Simulation summary

When tetragonal GaVO4 in I41/amd (on the lattice of ScVO4) is calculated with r2SCAN+D3(BJ)-ATM (remark: without LO-TO splitting), the highest phonon wavenumber at q = 0 (without LO–TO splitting) is 843 cm^-1.

When 1T-HfS2 is calculated with rVV10 (remark: without LO-TO splitting), the highest phonon wavenumber at q = 0 (without LO–TO splitting) is 323 cm^-1. In the lab, it shows a highest zone-centre phonon of 340.2 cm⁻¹ (1T, 300 K, Raman scattering).

When monoclinic AuInSTe in Cc is calculated with HSE (remark: without LO-TO splitting), the highest phonon wavenumber at q = 0 (without LO–TO splitting) is 365 cm^-1.

When tetragonal PdCu2In in P4/mmm is calculated with GGA-PBEsol (remark: without LO-TO splitting), the highest phonon wavenumber at q = 0 (without LO–TO splitting) is 215 cm^-1.

We ran r²SCAN on tetragonal Ba2CuAuO4 in P4/mmm (-1% biaxial strain in the (100) plane) (remark: without LO-TO splitting) and found that its highest phonon wavenumber at q = 0 (without LO–TO splitting) is 588 cm^-1.

We ran GGA-PBEsol on monoclinic SbSAt in P21/m (remark: without LO-TO splitting) and found that its highest phonon wavenumber at q = 0 (without LO–TO splitting) is 274 cm^-1.

We ran r²SCAN on rhombohedral SrLa2HfO6 in R3 (remark: without LO-TO splitting) and found that its highest phonon wavenumber at q = 0 (without LO–TO splitting) is 637 cm^-1.

We ran GGA-PBEsol on tetragonal ordered MgS0.2Se0.8 in I4/mmm (-0.75% biaxial strain in the (001) plane) (remark: without LO-TO splitting) and found that its highest phonon wavenumber at q = 0 (without LO–TO splitting) is 312 cm^-1.

We ran HSE on orthorhombic ordered Na2AuP0.5Sb0.5 in Amm2 (remark: without LO-TO splitting) and found that its highest phonon wavenumber at q = 0 (without LO–TO splitting) is 320 cm^-1.

When rhombohedral CsTlBr2 in R-3m is calculated with r²SCAN (remark: without LO-TO splitting), the highest phonon wavenumber at q = 0 (without LO–TO splitting) is 89 cm^-1.

When tetragonal CaPdAl6 in P4/mmm (-2.4% biaxial strain in the (001) plane, other dimensions held) is calculated with SG4 (remark: without LO-TO splitting), the highest phonon wavenumber at q = 0 (without LO–TO splitting) is 434 cm^-1.

We ran GGA-PBEsol on MgHg3O4 in I4/mmm (remark: without LO-TO splitting) and found that its highest phonon wavenumber at q = 0 (without LO–TO splitting) is 417 cm^-1.

We ran r²SCAN on monoclinic MgCu2SiS3Se in Cm (remark: without LO-TO splitting) and found that its highest phonon wavenumber at q = 0 (without LO–TO splitting) is 493 cm^-1.

When hexagonal RbSrCO3F in P-6m2 (-1% biaxial strain in the (10-10) plane) is calculated with GGA-PBEsol (remark: without LO-TO splitting), the highest phonon wavenumber at q = 0 (without LO–TO splitting) is 1439 cm^-1.

When cubic Mg2HgGe in Fm-3m is calculated with PET-MAD-S 1.6 (machine-learned potential) (remark: without LO-TO splitting), the highest phonon wavenumber at q = 0 (without LO–TO splitting) is 201 cm^-1.

We ran r²SCAN on cubic BaMoO3 (-1% uniaxial strain along [001]) (remark: without LO-TO splitting) and found that its highest phonon wavenumber at q = 0 (without LO–TO splitting) is 562 cm^-1.

We ran r²SCAN on cubic IrRhZnAl in F-43m (remark: without LO-TO splitting) and found that its highest phonon wavenumber at q = 0 (without LO–TO splitting) is 312 cm^-1.

We ran GGA-PBEsol on orthorhombic Mn3Ga2Al in Cmmm (+4.5% shear strain between [010] and [001]) (remark: without LO-TO splitting) and found that its highest phonon wavenumber at q = 0 (without LO–TO splitting) is 347 cm^-1.

When orthorhombic ZnP2 in Pna21 is calculated with HSE (remark: without LO-TO splitting), the highest phonon wavenumber at q = 0 (without LO–TO splitting) is 488 cm^-1.

When tetragonal SrPt2SiAl in I-4m2 is calculated with MACE-MPA-0 (machine-learned potential) (remark: without LO-TO splitting), the highest phonon wavenumber at q = 0 (without LO–TO splitting) is 293 cm^-1.

We ran GGA-PBEsol on tetragonal ordered Zn0.5Cd0.5SiAs2 in I-4 (remark: without LO-TO splitting) and found that its highest phonon wavenumber at q = 0 (without LO–TO splitting) is 390 cm^-1.

When hexagonal SrPdAg4 in P-6m2 is calculated with HSE (remark: without LO-TO splitting), the highest phonon wavenumber at q = 0 (without LO–TO splitting) is 194 cm^-1.

We ran GGA-PBEsol on rhombohedral ordered Cd0.25Zn0.75Se0.75Te0.25 in R3m (remark: without LO-TO splitting) and found that its highest phonon wavenumber at q = 0 (without LO–TO splitting) is 202 cm^-1.

When cubic Ag3SO4F in P-43m is calculated with HISS (remark: without LO-TO splitting), the highest phonon wavenumber at q = 0 (without LO–TO splitting) is 1133 cm^-1.